First-principles data

sulvanite Cu3VS4, temperature: 300, grain: 50 / Boltzmann equation in r2SCAN+rVV10 / orientation-averaged phonon thermal conductivity at 300 K from r²SCAN Boltzmann transport calculations: 10.85 W m⁻¹ K⁻¹ / lattice thermal conductivity along the least conductive direction at 300 K (BTE, r2SCAN): 10.85 W m⁻¹ K⁻¹ / κL,max/κL,min at 300 K (r2SCAN, BTE): 1.00 / average phonon linewidth-to-frequency ratio at 300 K from the Boltzmann transport equation with r2SCAN: 1.43 % / r2SCAN BTE coherent share of κ_lat at 300 K: 1.14 % / mean phonon thermal conductivity κph at 300 K and 50 nm grain size calculated using r2SCAN with van der Waals corrections: 3 W m⁻¹ K⁻¹
MgAs2O6 [P-31m, no. 162], temperature: 300 / Boltzmann equation in r2SCAN / orientation-averaged phonon thermal conductivity at 300 K from r²SCAN Boltzmann transport calculations: 19.65 W m⁻¹ K⁻¹ / lattice thermal conductivity along the least conductive direction at 300 K (BTE, r2SCAN): 9.37 W m⁻¹ K⁻¹ / κL,max/κL,min at 300 K (r2SCAN, BTE): 2.64 / average phonon linewidth-to-frequency ratio at 300 K from the Boltzmann transport equation with r2SCAN: 0.89 % / r2SCAN BTE coherent share of κ_lat at 300 K: 1.44 %
CuAgAsP3 [P21/c, no. 14], temperature: 300 / Boltzmann equation in r2SCAN+rVV10 / orientation-averaged phonon thermal conductivity at 300 K from r²SCAN Boltzmann transport calculations: 1.51 W m⁻¹ K⁻¹ / average phonon linewidth-to-frequency ratio at 300 K from the Boltzmann transport equation with r2SCAN: 2.25 % / r2SCAN BTE coherent share of κ_lat at 300 K: 10.67 %
ordered Hg0.5Zn0.5Se [Pna21, no. 33], temperature: 300 / Boltzmann equation in r2SCAN / orientation-averaged phonon thermal conductivity at 300 K from r²SCAN Boltzmann transport calculations: 0.80 W m⁻¹ K⁻¹ / lattice thermal conductivity along the least conductive direction at 300 K (BTE, r2SCAN): 0.75 W m⁻¹ K⁻¹ / κL,max/κL,min at 300 K (r2SCAN, BTE): 1.15 / average phonon linewidth-to-frequency ratio at 300 K from the Boltzmann transport equation with r2SCAN: 5.20 % / r2SCAN BTE coherent share of κ_lat at 300 K: 14.00 %
Be2SiO4 [I-42d], temperature: 300 / Boltzmann equation in r2SCAN / orientation-averaged phonon thermal conductivity at 300 K from r²SCAN Boltzmann transport calculations: 85.65 W m⁻¹ K⁻¹ / lattice thermal conductivity along the least conductive direction at 300 K (BTE, r2SCAN): 84.59 W m⁻¹ K⁻¹ / κL,max/κL,min at 300 K (r2SCAN, BTE): 1.02 / average phonon linewidth-to-frequency ratio at 300 K from the Boltzmann transport equation with r2SCAN: 0.30 % / r2SCAN BTE coherent share of κ_lat at 300 K: 1.03 %
NaAg2Be4Al3O10 [R-3m, no. 166], temperature: 300 / Boltzmann equation in r2SCAN / orientation-averaged phonon thermal conductivity at 300 K from r²SCAN Boltzmann transport calculations: 39.37 W m⁻¹ K⁻¹ / smallest principal value of the lattice thermal conductivity tensor at 300 K calculated with the r²SCAN functional: 13.15 W m⁻¹ K⁻¹ / ratio of the largest to the smallest principal lattice thermal conductivity at 300 K calculated with r2SCAN: 4 / average frequency-normalised phonon broadening at 300 K at the r2SCAN level: 0.7 % / r2SCAN BTE coherent share of κ_lat at 300 K: 1.02 %
Ba2ZrTe2Se2 [Pbam, no. 55], temperature: 300 / Boltzmann equation in r2SCAN+rVV10 / orientation-averaged phonon thermal conductivity at 300 K from r²SCAN Boltzmann transport calculations: 2.01 W m⁻¹ K⁻¹ / lattice thermal conductivity along the least conductive direction at 300 K (BTE, r2SCAN): 1.64 W m⁻¹ K⁻¹ / κL,max/κL,min at 300 K (r2SCAN, BTE): 1.66 / average phonon linewidth-to-frequency ratio at 300 K from the Boltzmann transport equation with r2SCAN: 3.13 % / r2SCAN BTE coherent share of κ_lat at 300 K: 8.38 %
Hg2GeTe4 [I-4, no. 82], temperature: 300 / Boltzmann equation in r2SCAN+rVV10 / orientation-averaged phonon thermal conductivity at 300 K from r²SCAN Boltzmann transport calculations: 1.09 W m⁻¹ K⁻¹ / lattice thermal conductivity along the least conductive direction at 300 K (BTE, r2SCAN): 0.78 W m⁻¹ K⁻¹ / κL,max/κL,min at 300 K (r2SCAN, BTE): 1.59 / average phonon linewidth-to-frequency ratio at 300 K from the Boltzmann transport equation with r2SCAN: 2.73 % / r2SCAN BTE coherent share of κ_lat at 300 K: 5.10 %; vs lab value: thermal conductivity = 1 W/(m K) (polycrystal, 323 K, less the electrons' part)